First-principles data

## cadmium beryllium sulfide (Cd₃BeS₄) (I4̄2m, No. 121)
Boltzmann equation in r2SCAN+rVV10 results
fraction of the phonon thermal conductivity carried by interband tunneling at 300 K (r2SCAN BTE): 1.46 %
ratio of maximum to minimum directional lattice thermal conductivity at 300 K from the Boltzmann transport equation with the r2SCAN functional: 1.13
κ_lat along the lowest-conductivity axis (T = 300 K, BTE, r²SCAN): 5.60 W m-1 K-1
average frequency-normalised phonon linewidth at 300 K (Boltzmann transport, r2SCAN): 1.30 %
average lattice thermal conductivity at 300 K from the Boltzmann transport equation with r2SCAN: 6.09 W m-1 K-1

## SrGeSe₂ (Pmc2₁, No. 26)
Boltzmann equation in r2SCAN results
fraction of the phonon thermal conductivity carried by interband tunneling at 300 K (r2SCAN BTE): 7.00 %
ratio of maximum to minimum directional lattice thermal conductivity at 300 K from the Boltzmann transport equation with the r2SCAN functional: 1.98
κ_lat along the lowest-conductivity axis (T = 300 K, BTE, r²SCAN): 1.27 W m-1 K-1
average frequency-normalised phonon linewidth at 300 K (Boltzmann transport, r2SCAN): 2.30 %
average lattice thermal conductivity at 300 K from the Boltzmann transport equation with r2SCAN: 1.88 W m-1 K-1

## Ba4ZrO6 (R-3c)
Boltzmann equation in r2SCAN results
fraction of the phonon thermal conductivity carried by interband tunneling at 300 K (r2SCAN BTE): 19.03 %
ratio of maximum to minimum directional lattice thermal conductivity at 300 K from the Boltzmann transport equation with the r2SCAN functional: 1.53
r2SCAN phonon thermal conductivity κph in the direction of poorest heat conduction at 300 K: 1.76 W m-1 K-1
average frequency-normalised phonon linewidth at 300 K (Boltzmann transport, r2SCAN): 3.30 %
average lattice thermal conductivity at 300 K from the Boltzmann transport equation with r2SCAN: 2.07 W m-1 K-1

## bismuth zirconium oxide (BiZrO₄) (P1̄, No. 2)
Boltzmann equation in r2SCAN results
fraction of the phonon thermal conductivity carried by interband tunneling at 300 K (r2SCAN BTE): 23.47 %
ratio of maximum to minimum directional lattice thermal conductivity at 300 K from the Boltzmann transport equation with the r2SCAN functional: 1.19
κ_lat along the lowest-conductivity axis (T = 300 K, BTE, r²SCAN): 2.11 W m-1 K-1
average frequency-normalised phonon linewidth at 300 K (Boltzmann transport, r2SCAN): 3.16 %
average κL (r2SCAN, 300 K): 2.34 W m-1 K-1

## SbO₂F (Cc, No. 9)
Boltzmann equation in r2SCAN results
fraction of the phonon thermal conductivity carried by interband tunneling at 300 K (r2SCAN BTE): 2.00 %
ratio of maximum to minimum directional lattice thermal conductivity at 300 K from the Boltzmann transport equation with the r2SCAN functional: 1.89
κ_lat along the lowest-conductivity axis (T = 300 K, BTE, r²SCAN): 9.66 W m-1 K-1
average frequency-normalised phonon linewidth at 300 K (Boltzmann transport, r2SCAN): 2.00 %
average κL (r2SCAN, 300 K): 12.98 W m-1 K-1

## Mg₂Cd₂TeSe₃ (C2, No. 5)
Boltzmann equation in r2SCAN+rVV10 results
fraction of the phonon thermal conductivity carried by interband tunneling at 300 K (r2SCAN BTE): 1.68 %
ratio of maximum to minimum directional lattice thermal conductivity at 300 K from the Boltzmann transport equation with the r2SCAN functional: 1.10
κ_lat along the lowest-conductivity axis (T = 300 K, BTE, r²SCAN): 4.20 W m-1 K-1
average frequency-normalised phonon linewidth at 300 K (Boltzmann transport, r2SCAN): 1.36 %
r²SCAN+rVV10 κl,avg at T = 300 K: 4.39 W m-1 K-1

## Zn₂SiO₄-III (Pnma, No. 62)
Boltzmann equation in r2SCAN results
fraction of the phonon thermal conductivity carried by interband tunneling at 300 K (r2SCAN BTE): 1.92 %
ratio of maximum to minimum directional lattice thermal conductivity at 300 K from the Boltzmann transport equation with the r2SCAN functional: 1.42
r2SCAN phonon thermal conductivity κph in the direction of poorest heat conduction at 300 K: 8.97 W m-1 K-1
average frequency-normalised phonon linewidth at 300 K (Boltzmann transport, r2SCAN): 1.25 %
average lattice thermal conductivity at 300 K from the Boltzmann transport equation with r2SCAN: 11.47 W m-1 K-1

## antifluorite Mg₂Ge
Boltzmann equation in r2SCAN results
fraction of the phonon thermal conductivity carried by interband tunneling at 300 K (r2SCAN BTE): 2.10 %
ratio of maximum to minimum directional lattice thermal conductivity at 300 K from the Boltzmann transport equation with the r2SCAN functional: 1.00
r2SCAN phonon thermal conductivity κph in the direction of poorest heat conduction at 300 K: 10.1 W m-1 K-1
average frequency-normalised phonon linewidth at 300 K (Boltzmann transport, r2SCAN): 1.14 %
average lattice thermal conductivity at 300 K from the Boltzmann transport equation with r2SCAN: 10.12 W m-1 K-1
experimental value: thermal conductivity 6.28 W/(m K) (300 K, measured total)

## bismuth tantalum oxide (Bi₄Ta₂O₁₁) (P1̄, No. 2)
Boltzmann equation in r2SCAN results
fraction of the phonon thermal conductivity carried by interband tunneling at 300 K (r2SCAN BTE): 50.02 %
ratio of maximum to minimum directional lattice thermal conductivity at 300 K from the Boltzmann transport equation with the r2SCAN functional: 1.61
κ_lat along the lowest-conductivity axis (T = 300 K, BTE, r²SCAN): 1.20 W m-1 K-1
average frequency-normalised phonon linewidth at 300 K (Boltzmann transport, r2SCAN): 6.02 %
average κL (r2SCAN, 300 K): 1.56 W m-1 K-1

## silver magnesium indium sulfide (AgMg₂InS₄) (Cm, No. 8)
Boltzmann equation in r2SCAN+rVV10 results
fraction of the phonon thermal conductivity carried by interband tunneling at 300 K (r2SCAN BTE): 8.99 %
ratio of maximum to minimum directional lattice thermal conductivity at 300 K from the Boltzmann transport equation with the r2SCAN functional: 2.47
κ_lat along the lowest-conductivity axis (T = 300 K, BTE, r²SCAN): 0.95 W m-1 K-1
mean phonon Γ/ω (r2SCAN+vdW, 300 K): 3.4 %
average lattice thermal conductivity at 300 K from the Boltzmann transport equation with r2SCAN: 1.61 W m-1 K-1

## Ra2Y2O5 (Pbam)
Boltzmann equation in r2SCAN results
fraction of the phonon thermal conductivity carried by interband tunneling at 300 K (r2SCAN BTE): 15.37 %
ratio of maximum to minimum directional lattice thermal conductivity at 300 K from the Boltzmann transport equation with the r2SCAN functional: 1.16
κ_lat along the lowest-conductivity axis (T = 300 K, BTE, r²SCAN): 2.07 W m-1 K-1
average frequency-normalised phonon linewidth at 300 K (Boltzmann transport, r2SCAN): 4.07 %
average κL (r2SCAN, 300 K): 2.18 W m-1 K-1

## Sc₃GeN₂ (P6₃/mmc, No. 194)
Boltzmann equation in r2SCAN results
fraction of the phonon thermal conductivity carried by interband tunneling at 300 K (r2SCAN BTE): 2.78 %
average frequency-normalised phonon linewidth at 300 K (Boltzmann transport, r2SCAN): 2.22 %